formula  symmetry  system  functional  result  experiment
(11-20)-oriented magnesium germanium nitride surface  #156  4.9 Å slab  PBE+D3  ionization potential 5.22 eV  -
Pb2SSe  P4/nmm  (100) surface, 6.4 Å film  HSE06@PBE  theoretical band gap 0.94 eV  bulk PbS0.5Se0.5 (alloy, Fm-3m): band gap = 0.33 eV (300 K)